DFT results

[HSE06+D3] alpha-ZrW2O8 (remark: D3 may have made this false): computed VBM–CBM gap = 5.31 eV [measured: optical gap 4.0 eV (at an unstated temperature)]
[PBE0] CdSiP2 chalcopyrite, single point on the r2SCAN geometry: computed VBM–CBM gap = 2.66 eV [measured: band gap 2.2 eV (chalcopyrite, 0 K)]
[SCAN] NaCl-type NaI: computed VBM–CBM gap = 4.44 eV [measured: band gap 5.9 eV (at an uncertain temperature)]
[HISS] CdI2-type CoI2, at the r2SCAN+U+rVV10 geometry: computed VBM–CBM gap = 3.44 eV
[LC-ωPBE] chalcopyrite CdGeP2, single point on the r2SCAN geometry: computed VBM–CBM gap = 6.26 eV [measured: band gap 1.8 eV (chalcopyrite, 298 K)]
[r²SCAN, corrected for spin-orbit coupling] HgCl2 in #62: computed VBM–CBM gap = 3.25 eV [measured: band gap 4.4 eV]
[G0W0 from r²SCAN, plus r²SCAN's shift by spin-orbit coupling] RbY(TeO3)2 in #62, single point on the r2SCAN geometry: computed VBM–CBM gap = 5.36 eV
[r²SCAN0] CaFe2O4-type SrIn2O4, single point on the r2SCAN geometry: computed VBM–CBM gap = 4.58 eV [measured: band gap 3.6 eV (tunnel structure)]
[optB88-vdW] perovskite GdMnO3: computed VBM–CBM gap = 0.00 eV [measured: optical gap 1.2 eV (roughly, taken as an indirect gap, at an unstated temperature, from a Tauc plot of absorption, on a sol-gel sample)]
[rev-vdW-DF2] NaLiHSiB3O8 in #14: computed VBM–CBM gap = 5.26 eV
[BLYP] orthorhombic CsPbBr3 in #62: computed VBM–CBM gap = 2.29 eV
[B3LYP] Cs2CuNbSe4 in #70, after r2SCAN+rVV10 structural relaxation: computed VBM–CBM gap = 2.94 eV
[r²SCANh] monticellite (CaMgSiO4): computed VBM–CBM gap = 6.37 eV
[r²SCANh] diamond cubic Si in Fd-3m: computed VBM–CBM gap = 1.19 eV [measured: band gap 1.12 eV (diamond cubic, 300 K, absorptance spectroscopy with Tauc analysis)]
[HSE06 with spin-orbit coupling] rock-salt ZrC in Fm-3m, on the r2SCAN structure: computed VBM–CBM gap = 0.00 eV
[HSEsol] zinc blende CuBr: computed VBM–CBM gap = 2.08 eV [measured: band gap 2.98 eV (zincblende)]
[rev-vdW-DF2] Sb2O5 in #15: computed VBM–CBM gap = 0.58 eV [measured: Sb2O5 (phase not stated): band gap 3.0 eV (anodic passive film on the metal)]
[DD-RSH-CAM with spin-orbit coupling] RbSc(SeO3)2 in #186, single point on the r2SCAN geometry: computed VBM–CBM gap = 8.06 eV [measured: optical gap 4.9 eV (298 K, UV-vis diffuse reflectance)]
[optB88-vdW] spinel ZnSc2S4: computed VBM–CBM gap = 0.57 eV [measured: band gap 2.07 eV (powder, diffuse reflectance)]
[an optimally tuned hybrid with spin-orbit coupling] BaV2O6·H2O in P212121, on the r2SCAN structure: computed VBM–CBM gap = 6.65 eV
[revPBE+D3] Ba2ZnSi2O7 in C2/c: computed VBM–CBM gap = 4.33 eV
[r²SCAN0] rutile MgF2: computed VBM–CBM gap = 10.97 eV [measured: band gap 12.2 eV]
[LC-ωPBE] GdCd4O(BO3)3 in Cm, on the r2SCAN structure: computed VBM–CBM gap = 9.24 eV
[DD-RSH-CAM with spin-orbit coupling] LaCuOS in P4/nmm, on the r2SCAN structure: computed VBM–CBM gap = 3.53 eV [measured: band gap 3.14 eV (tetragonal layered LaCuOS-type, powder, optical absorption edge)]